DFT results

Formula & Symmetry & Case & Method & Result & lab value \\
\hline
ordered Ge$_{0.75}$Si$_{0.25}$ & R3m & +3.6% shear deformation between [0001] and [11-20] & DFT-PBEsol & nearest-neighbor distance averaged over all atoms 2.414 Å; d$_{min}$(Ge–first shell) 2.405 Å; distance from germanium to the furthest atom in its first coordination sphere 2.463 Å & - \\
1T-iridium ditelluride & - & - & r²SCAN+rVV10 & density of states N(E) averaged over approximately E$_{F}$ ± 0.2 eV 0.534 states/eV per atom; average electron speed at the Fermi level 6.384 10⁵ m/s & - \\
In$_{6}$NP$_{3}$Sb$_{2}$ & P3m1 & - & DFT-r2SCAN & density 5.361 g/cm³; nearest-neighbor distance averaged over all atoms 2.519 Å; a-axis lattice constant 4.211 Å; c-axis lattice parameter 20.96 Å; average distance from the In site to its first coordination shell 2.606 Å & - \\
LaLuAl$_{2}$O$_{6}$ & R32 & (0001) biaxial strain, ε = +1% & DFT-PBE & mean atomic volume 10.8 Å³/atom & - \\
La4PdCuO8 & C2/m & - & DFT-PBEsol & density of states N(E) averaged over approximately E$_{F}$ ± 0.4 eV 0.233 states/eV per atom & - \\
AuCdSb & F-43m & - & DFT-PBE & calculated bandgap 0.00 eV & - \\
Y$_{2}$InN$_{3}$ & P-3m1 & - & PET-MAD-S 1.6+D3(BJ) (machine-learned potential) & mean atomic volume 13.8 Å³/atom & - \\
Cs$_{2}$HgBiF$_{6}$ & Fm-3m & P = 1 GPa & DFT-PBEsol & mean atomic volume 21.3 Å³/atom & - \\
ordered HfSe$_{1.5}$S$_{0.5}$ & - & two-dimensional structure & DFT-PBE & electron affinity (EA) 5.01 eV & - \\
Ga3AlAs4 & P3m1 & +3.6% uniaxial strain along [0001] & DFT-r2SCAN & calculated bandgap 0.81 eV & Ga0.75Al0.25As (alloy, F-43m): band gap 1.81 eV (film, 300 K, direct, reflectivity) \\
rock-salt tin telluride & Fm-3m & - & WC & Hill-averaged shear modulus G$_{H}$ 31.67 GPa; polycrystalline Young's modulus (Hill) 78.02 GPa; C$_{11}$ 138.8 GPa; C$_{12}$ 3.26 GPa; C$_{44}$ 17.96 GPa; isotropic Poisson ratio (VRH) 0.232 & shear modulus 20.8 GPa (isotropic average of measured elastic constants), Young's modulus 51.2 GPa (ultrasonic pulse echo), C11 112.5 GPa (298 K), C12 2.1 GPa (cubic, 293 K), C44 11.72 GPa (298 K), Poisson's ratio 0.267 (isotropic average of measured elastic constants) \\
InGa$_{2}$BAs$_{4}$ & P3m1 & - & GFN1-xTB (tight binding) & mean atomic volume 21.6 Å³/atom & - \\
InGaO$_{3}$ & R3c & - & MACE-MPA-0 (machine-learned potential) & mean atomic volume 11.4 Å³/atom & InGaO3 (P63/mmc): volume 11.42 Å³/atom (diffraction) \\
ordered Ga$_{0.4}$Al$_{0.6}$Sb & Imm2 & (100) biaxial strain, ε = -2.25% & rSCAN & calculated bandgap 0.87 eV & - \\
TaAl & P4/mmm & - & MACE-MPA-0 (machine-learned potential) & total energy with respect to the CuPt structure type -133.4 meV atom⁻¹ & - \\
ordered MoS$_{1.5}$Se$_{0.5}$ & P3m1 & - & PET-OMAD-S+D3(BJ) (machine-learned potential) & lowest q = 0 optical phonon frequency ν$_{opt}$ (minus sign if imaginary) 37.89 1/cm & - \\